DFT results

With r²SCAN, we obtain for N3OTi4 in Pm-3m, No. 221 a bulk elastic modulus of 284 GPa. Calculations on V3O7 (trivanadium heptoxide) in I4/mmm, No. 139 with r²SCAN yield a bulk elastic modulus of 172 GPa. With r²SCAN, we obtain for GaO6Rh3 in R-3, No. 148 a bulk elastic modulus of 244 GPa. Calculations on Bi2Ge3Lu10O42Pt2Sn7 in P-3m1, No. 164 with r²SCAN yield a bulk elastic modulus of 198 GPa. With PBEsol, we obtain for W6Mo4Tc3Al in P4/mmm a bulk elastic modulus of 290 GPa. Calculations on Bi6Br2LaSr7 in Fm-3m, No. 225 with r2SCAN+rVV10 yield a bulk elastic modulus of 34 GPa. With r2SCAN+U, we obtain for MnO3Pt in R-3, No. 148 a bulk elastic modulus of 172 GPa. Calculations on ScSe3Si in P-31m, No. 162 with r2SCAN+rVV10 yield a bulk elastic modulus of 31 GPa. With r²SCAN, we obtain for Nb2Mo3Ge3 in I4/m a bulk elastic modulus of 215 GPa. With r²SCAN, we obtain for InN2Ti3 in P63/mmc, No. 194 a bulk elastic modulus of 179 GPa. With PBEsol, we obtain for Ge5Si2Ti9 in I-42m, No. 121 a bulk elastic modulus of 142 GPa. With PBEsol, we obtain for P2O5 (diphosphorus pentoxide) in C2/c, No. 15 a bulk elastic modulus of 165 GPa. Measurements on P2O5 (amorphous) find a bulk modulus of 25.3 GPa. Calculations on LaRhC in P42/mmc with r²SCAN yield a bulk elastic modulus of 128 GPa. With PBEsol, we obtain for BiF16La2Rb4Sb in P1, No. 1 a bulk elastic modulus of 42 GPa. Calculations on AgInTe2 (silver indium telluride) in I-42d, No. 122 with r²SCAN yield a bulk elastic modulus of 42 GPa. In experiments on it, the bulk modulus is 34.01 GPa (powder). With r2SCAN+U+rVV10, we obtain for O5TaV in Cc, No. 9 a bulk elastic modulus of 132 GPa.